Computed values

## MoNbN2 in P4/mmm, on the lattice of ZrNbN2
LDA (VWN) results
density of states within about 0.2 eV of the Fermi level: 0.689 states/eV per atom
mean Fermi velocity: 5.157 10⁵ m/s
largest spin moment on one atom: 0.000 μB

## Ga3Sb2As in P3m1
r²SCAN results
density of states within about 0.2 eV of the Fermi level: 0.016 states/eV per atom

## rock-salt InAs in Fm-3m
GGA-PBE results
density of states within about 0.2 eV of the Fermi level: 0.606 states/eV per atom
mean Fermi velocity: 7.908 10⁵ m/s
shear modulus (Hill average): 25.79 GPa
Young's modulus (Hill average): 67.89 GPa
elastic constant C11: 131.3 GPa
elastic constant C12: 26.74 GPa
measured: InAs (F-43m): shear modulus 30.5 GPa (isotropic average), Young's modulus 76 GPa (polycrystal)

## ZrTaGe2 in P4/mmm
GGA-PBEsol results
density of states within about 0.2 eV of the Fermi level: 0.512 states/eV per atom
mean Fermi velocity: 4.570 10⁵ m/s

## epsilon-Ag3Sn, +2.4% biaxial strain in the (010) plane
GGA-PBEsol results
density of states within about 0.2 eV of the Fermi level: 0.289 states/eV per atom

## tetragonal ZrAl3, -2% biaxial strain in the (001) plane
GGA-PBEsol results
density of states within about 0.2 eV of the Fermi level: 0.246 states/eV per atom
energy relative to the unstrained cell: 12.05 meV/atom
mean in-plane stress, positive in tension: -5.929 GPa

## WReTe4 in P-6m2, at 3 GPa
r²SCAN results
density of states within about 0.2 eV of the Fermi level: 0.503 states/eV per atom

## TaMo2S3Se3 in P3m1
optB88-vdW results
density of states within about 0.2 eV of the Fermi level: 0.286 states/eV per atom

## L12 Fe3Ga in Pm-3m
GGA-PBEsol results
density of states within about 0.2 eV of the Fermi level: 0.517 states/eV per atom
mean Fermi velocity: 2.614 10⁵ m/s
spin polarisation near the Fermi level: -10.66 %
largest spin moment on one atom: 2.303 μB
measured: Fe3Ga (Fm-3m): ordered moment 2.5 μB (for Fe)

## Ti2WN3 in I4/mmm
GGA-PBEsol results
density of states within about 0.2 eV of the Fermi level: 0.492 states/eV per atom

## Sr2NbTiO6 in P4/mmm, +2% uniaxial strain along [001], other dimensions held
GGA-PBEsol results
density of states within about 0.2 eV of the Fermi level: 0.194 states/eV per atom
energy relative to the unstrained cell: 5.320 meV/atom
uniaxial stress, positive in tension: 6.462 GPa

## TaWMo2As4 in P-6m2
GGA-PBE results
density of states within about 0.2 eV of the Fermi level: 1.054 states/eV per atom